TiAuAl (space group P-6m2), (11-20) surface, 6.5 Å film | HSE06 | work function: 4.5 eV
Sr2N2F (space group C2/c), (010) surface, 6.3 Å film | PBEsol | work function: 2.2 eV
CoPt2Ni2Si4 (space group P3m1), (11-20) surface, 7.8 Å film | r2SCAN | work function: 5.0 eV
Au3In3Sn2 (space group Pmm2), (110) surface, 4.8 Å film | HSE06 | work function: 4.5 eV
Au3Ag2In2 (space group C2/m), (100) surface, 9.2 Å film | LDA | work function: 4.7 eV
TiCoNi4Al4 (space group Cm), (010) surface, 8.1 Å film | mBEEF | work function: 4.8 eV
MnFe2Ni (space group P4mm), (110) surface, 6.9 Å film | PBEsol (remark: doubtful) | work function: 4.7 eV
Ti3Nb2C2N3 (space group I4/mmm), (110) surface, 8.6 Å film | HSE06 | work function: 3.0 eV
Ti3VFe4 (space group P4/mmm), (110) surface, 6.1 Å film | r2SCAN (remark: doubtful) | work function: 4.5 eV
BaMg2AgGa (space group I4mm), (100) surface, 7.0 Å film | r2SCAN | work function: 3.0 eV
Co (space group P6/mmm), (0001) surface, 8.8 Å film | HSE06 (remark: doubtful: the run may have ended in a false, metastable or unconverged electronic or spin state) | work function: 5.0 eV; vs expt.: Co (hcp, P63/mmc): work function 5.1 eV ((0001) face, 300 K, photoemission)
MnS2 (space group R-3m), 2D slab, 4 layers | vdW-DF2 | work function: 6.2 eV